DFT results

tetragonal GaInCs2Se4 in No. 121 / MACE-MPA-0 (machine-learned potential) / bulk modulus: 20 GPa
wurtzite cadmium monosulfide / PBE+D3 / bulk modulus: 59 GPa [experiment: bulk modulus 59 GPa (hexagonal, 293 K, polycrystal average from single-crystal data)]
hexagonal Nb2CPb in No. 194 / DFT (PBEsol) / bulk modulus: 162 GPa
rhombohedral GaInNAs in No. 160 / SevenNet-l3i5 (machine-learned potential) / bulk modulus: 73 GPa
tetragonal ordered Sn0.125Ge0.125Si0.75 in No. 111 / MACE-MPA-0 (machine-learned potential) / bulk modulus: 78 GPa
LuIn2Ge in P4/mmm / PW91 / bulk modulus: 61 GPa
rhombohedral In2CN in No. 166 / DFT-LDA / bulk modulus: 156 GPa
cubic Cs3Bi (tricesium bismuthide) in No. 225 / DFT (PBEsol) / bulk modulus: 10 GPa
Ta2Br in C2/m / SevenNet-l3i5 (machine-learned potential) / bulk modulus: 142 GPa
orthorhombic In2ScYN4 in No. 47 / DFT (PBEsol) / bulk modulus: 174 GPa
CsSr4 in R-3m / rev-vdW-DF2 / bulk modulus: 9 GPa
tetragonal BiRb6As in No. 123 / MACE-MPA-0 (machine-learned potential) / bulk modulus: 13 GPa
ZnTe in F-43m / DFT (PBE) / bulk modulus: 43 GPa [experiment: bulk modulus 51 GPa (cubic ZnS type, mean cation polyhedral modulus, equals crystal's by symmetry)]
rhombohedral Na2HCl in No. 166 / DFT (PBEsol) / bulk modulus: 24 GPa
monoclinic LaYSi2O7 in No. 5 / SevenNet-0 (machine-learned potential) / bulk modulus: 122 GPa
hexagonal ordered Pt2In0.5Ga0.5 in No. 187 / MACE-MPA-0 (machine-learned potential) / bulk modulus: 188 GPa
CSi7 in Amm2 / DFT (PBEsol) / bulk modulus: 102 GPa
Cd5SeTe4 in R3m / PET-OMat-S (machine-learned potential) / bulk modulus: 36 GPa
orthorhombic ordered K0.75Rb0.25F in No. 65 / PET-MAD-S 1.6 (machine-learned potential) / bulk modulus: 34 GPa
fluorite-type platinum dialuminide / DFT (PBE) / bulk modulus: 130 GPa
half-Heusler copper manganese antimonide, constrained to the MnPtSb lattice / DFT (PBEsol) / bulk modulus: 60 GPa [experiment: unstrained MnCuSb (F-43m): bulk modulus 58.2 GPa (powder, synchrotron XRD in a diamond anvil cell)]
rhombohedral Al2PBi in No. 160 / DFT (PBEsol) / bulk modulus: 58 GPa
cubic ZnAg in No. 221, constrained to the MnZn lattice / PET-OMat-S (machine-learned potential) / bulk modulus: 207 GPa
Zn3Al2SnO8 in Cm / MACE-MPA-0 (machine-learned potential) / bulk modulus: 164 GPa